Computed values

Q: What does SevenNet-0 (machine-learned potential) give for CoCuAl2 [P4/mmm]?
A: The lowest optical phonon at the zone centre (negative if imaginary) is 97.07 cm⁻¹.

Task: estimate the DFT (PBE) result for the neutral Fᵢ defect in Ga₂AlP₃ [#156] (supercell of 24 atoms) (remark: doubtful).
Answer: net spin moment of the cell 0.184 μB and largest spin moment on one atom 0.023 μB

Task: estimate the LAK result for aluminum arsenide (AlAs).
Answer: volume 23.5 Å³ per atom
Experiment gives it a volume of 22.67 Å³/atom (diffraction).

Q: What does DFT (PBEsol) give for the neutral Va_Te defect in a sheet of HfSTe (biaxial strain ε∥ = +2.4%, cell size 36 atoms, pure-element references)?
A: The formation energy is 2.26 eV.

Q: What does DFT-LDA give for a two-dimensional structure of W₂S₃Se [#31] (number of layers: 1) (remark: doubtful)?
A: The mean electron effective mass is 0.41 electron masses.

Q: What does DFT (PBE) give for TiSiO4 [C2] (under +0.5% of biaxial strain in the (110) plane ({100} on the underlying cubic axes))?
A: The lattice constant a is 7.891 Å, the lattice constant b is 7.991 Å and the lattice constant c is 5.615 Å.

Q: What does r2SCAN meta-GGA give for the (010) facet of In₃AlGaN₂As₃ [#8] (film thickness 7.8 Å)?
A: The electron affinity is 4.24 eV.

Q: What does r2SCAN+D3(BJ) give for As substituting for P in Pd3P2S8 [P-3m1] (1 in 4)?
A: The substitution energy is 1.15 eV.

Task: estimate the DFT (PBEsol) result for As substituting for N in BN [F-43m] (1 in 27).
Answer: lattice constant a 3.659 Å, mean distance from the doped site to its 4 nearest neighbours 1.827 Å and change in volume per atom 4.354 %

Q: What does PW91 give for Nb2VCN2 [I4/mmm]?
A: The density of states within about 0.2 eV of the Fermi level is 0.570 states/eV per atom.

Task: estimate the DFT (PBEsol) result for the neutral Zn_Ga defect in spinel zinc gallate [#227] (supercell of 28 atoms).
Answer: mean outward shift of the defect site's first shell of neighbours 0.051 Å and largest shift of a host atom 0.054 Å

Q: What does CHGNet 0.3.0+D3(BJ) (machine-learned potential) give for InGa4AlN6 [Cm]?
A: The volume is 11.9 Å³ per atom.